Calculated properties

Experimentally, Ga4GeO8 (C2/m) has a = 12.169, b = 3.005, c = 9.414 Å (diffraction, on the paper's own axes). According to DFT-r2SCAN, α-Ga4GeO8 in C2/m, No. 12 has a lattice constant a of 12.25 Å, a lattice constant b of 3.011 Å, a lattice constant c of 9.419 Å and a β of the conventional cell of 125.1 °.
According to PBE+D3(BJ), selenium-site chlorine (Cl_Se) (site 1 of 2) in Al4SSe2Te in P3m1, No. 156 (on 1 of 8 sublattice sites) has a lattice constant a of 3.764 Å, a lattice constant c of 16.32 Å, a mean distance from the doped site to its 3 nearest neighbours of 2.621 Å and a change in volume per atom of -0.236 %.
At the DFT-PBEsol level, La3Pb7 in Cmmm, No. 65 shows a lattice constant a of 4.729 Å, a lattice constant b of 25.94 Å, a lattice constant c of 4.811 Å, a density of 10.51 g/cm³, a mean distance to the nearest neighbour of 3.332 Å and a shortest distance between two atoms of 3.243 Å.
According to DFT-r2SCAN, hafnium-site niobium (Nb_Hf) in D023 hafnium trialuminide (doped with 12.5% niobium) has a lattice constant a of 3.960 Å, a lattice constant c of 17.02 Å, a mean distance from the doped site to its 12 nearest neighbours of 2.854 Å and a change in volume per atom of -0.898 %.
According to DFT-r2SCAN, Cd8S7Se in Cmmm has a lattice constant a of 7.769 Å, a lattice constant b of 21.95 Å and a lattice constant c of 3.883 Å.
At the DFT-PBEsol level, Bi substituting for Te in wurtzite BeTe in P63mc (12.5% Bi) shows a lattice constant a of 3.937 Å, a lattice constant c of 6.612 Å, a mean distance from the doped site to its 4 nearest neighbours of 2.485 Å and a change in volume per atom of 0.517 %.
At the DFT-PBEsol level, gallium-site germanium (Ge_Ga) (site 5 of 6) in AsGa6P5 in Pm, No. 6 (doped with 16.7% germanium) shows a lattice constant a of 6.705 Å, a lattice constant b of 3.926 Å, a lattice constant c of 9.434 Å, a mean distance from the doped site to its 4 nearest neighbours of 2.384 Å and a change in volume per atom of 0.946 %.
As measured, Lu (P63/mmc) has a = 3.505, c = 5.553 Å (hexagonal) and a density of 9.84 g/cm³ (α, hcp, 293 K). According to DFT-PBE, hexagonal close-packed lutetium has a lattice constant a of 3.503 Å, a lattice constant c of 5.470 Å, a density of 9.998 g/cm³, a mean distance to the nearest neighbour of 3.401 Å and a shortest distance between two atoms of 3.401 Å.
Measurements on H4CoO2Cl2 (C2/m) find a = 7.315, b = 8.544, c = 3.581 Å (electron diffraction, on the paper's own axes). According to DFT-r2SCAN, H4CoO2Cl2 in C2/m has a lattice constant a of 7.403 Å, a lattice constant b of 8.380 Å, a lattice constant c of 3.522 Å and a β of the conventional cell of 99.10 °.
According to DFT-PBE, gallium-site germanium (Ge_Ga) in GaIn3O6 in R3, No. 146 (on 1 of 4 sublattice sites) has a lattice constant a of 5.468 Å, a lattice constant c of 14.47 Å, a mean distance from the doped site to its 6 nearest neighbours of 1.980 Å and a change in volume per atom of 0.714 %.
According to DFT-PBE, aluminum-site tin (Sn_Al) (site 2 of 4) in Al2GaP3 in P1, No. 1 (on 1 of 8 sublattice sites) has a lattice constant a of 3.958 Å, a lattice constant b of 6.393 Å, a lattice constant c of 10.33 Å, a mean distance from the doped site to its 4 nearest neighbours of 2.570 Å and a change in volume per atom of 2.451 %.
In experiments on SrS (Fm-3m), a = 6.02 Å (298 K). At the DFT-PBE level, rocksalt strontium sulfide in Fm-3m, No. 225 shows a lattice constant a of 6.056 Å.
In the lab, LaPd2Sb2 (P4/nmm) shows a = 4.568, c = 10.266 Å (polycrystal). At the DFT-r2SCAN level, LaPd2Sb2 in P4/nmm shows a lattice constant a of 4.698 Å and a lattice constant c of 10.41 Å.
At the DFT-PBE level, zirconium-site niobium (Nb_Zr) in BCZr2 in R-3m, No. 166 (on 1 of 14 sublattice sites) shows a lattice constant a of 3.352 Å, a lattice constant c of 16.77 Å, a mean distance from the doped site to its 6 nearest neighbours of 2.331 Å and a change in volume per atom of -1.359 %.
At the DFT-PBEsol level, Al2CoIr in P4/mmm, No. 123 shows a lattice constant a of 2.923 Å and a lattice constant c of 5.789 Å.
According to DFT (LDA), a vanadium substitutional (11-fold site) in omega-phase titanium (on 1 of 36 sublattice sites) has a lattice constant a of 4.448 Å, a lattice constant c of 2.759 Å, a mean distance from the doped site to its 11 nearest neighbours of 2.767 Å and a change in volume per atom of -0.552 %.
At the PBE+D3(BJ) level, tin-site bismuth (Bi_Sn) in Se6Sn2Ti in P-3m1, No. 164 (on 1 of 8 sublattice sites) shows a lattice constant a of 3.765 Å, a lattice constant c of 17.81 Å, a mean distance from the doped site to its 6 nearest neighbours of 2.827 Å and a change in volume per atom of 0.317 %.
According to DFT-r2SCAN, Sc3InGa2N6 in P3m1 has a lattice constant a of 3.153 Å and a lattice constant c of 15.21 Å.
According to DFT-PBE, MoN2W in P3m1, No. 156 has a lattice constant a of 2.861 Å and a lattice constant c of 11.52 Å.
According to DFT-PBE, a (10-10)-oriented slab of aluminum nitride (≈14-Å-thick layer) has a lattice constant a of 3.132 Å, a lattice constant b of 5.025 Å, a mean distance to the nearest neighbour of 1.860 Å and a height between the outermost atoms of 11.63 Å.
According to DFT-PBE, Cd5SeTe4 in Cm, No. 8 has a lattice constant a of 15.32 Å, a lattice constant b of 4.626 Å and a lattice constant c of 11.31 Å.
At the DFT-PBEsol level, nitrogen-site oxygen (O_N) in CNTiV in R3m, No. 160 (doped with 25% oxygen) shows a lattice constant a of 2.954 Å, a lattice constant c of 14.55 Å, a mean distance from the doped site to its 6 nearest neighbours of 2.189 Å and a change in volume per atom of 0.914 %.
According to DFT-PBEsol, carbon-site boron (B_C) in 3C-silicon carbide (on 1 of 27 sublattice sites) has a lattice constant a of 4.371 Å, a mean distance from the doped site to its 4 nearest neighbours of 1.938 Å and a change in volume per atom of 0.833 %.
At the DFT-r2SCAN level, CNbV in P3m1, No. 156 shows a lattice constant a of 3.018 Å, a lattice constant c of 4.754 Å, a density of 6.901 g/cm³, a mean distance to the nearest neighbour of 2.092 Å and a shortest distance between two atoms of 2.045 Å.
At the DFT-PBEsol level, CaHg in Cmmm (under +1% of biaxial strain in the (110) plane) shows a lattice constant a of 5.227 Å, a lattice constant b of 5.312 Å and a lattice constant c of 3.756 Å.
According to DFT-PBE, magnesium-site indium (In_Mg) in MgO2Zn in P-4m2, No. 115 (on 1 of 8 sublattice sites) has a lattice constant a of 3.313 Å, a lattice constant c of 4.595 Å, a mean distance from the doped site to its 4 nearest neighbours of 2.124 Å and a change in volume per atom of 2.811 %.
According to DFT-PBEsol, zirconium titanate in I-4m2, No. 119 (remark: doubtful) has a lattice constant a of 3.887 Å and a lattice constant c of 10.14 Å.
At the DFT-PBE level, CuHf10Sn7 in P-31m, No. 162 shows a lattice constant a of 8.667 Å and a lattice constant c of 5.871 Å.
At the DFT-PBEsol level, a freestanding sheet of Te4TiV shows a lattice constant a of 3.592 Å, a lattice constant b of 6.207 Å and a height between the outermost atoms of 3.533 Å.
According to DFT-r2SCAN, Hf substituting for Te in Cs2TeI6 in Fm-3m (1 in 4) has a lattice constant a of 11.87 Å, a mean distance from the doped site to its 6 nearest neighbours of 2.850 Å and a change in volume per atom of -0.569 %.
As measured, Ni (Fm-3m) has a = 3.524 Å (face-centered cubic, 300 K) and a density of 8.8 g/cm³ (fcc, 298 K). At the DFT-PBE level, fcc nickel shows a lattice constant a of 3.516 Å, a density of 8.968 g/cm³, a mean distance to the nearest neighbour of 2.486 Å and a mean distance from Ni to its 12 nearest neighbours of 2.486 Å.
At the DFT-PBE level, phosphorus-site carbon (C_P) (site 2 of 3) in a sheet of silicon phosphide (on 1 of 18 sublattice sites) shows a lattice constant a of 3.514 Å, a lattice constant b of 20.48 Å, a height between the outermost atoms of 4.725 Å, a mean distance from the doped site to its 3 nearest neighbours of 1.851 Å and a change in area per atom of -1.027 %.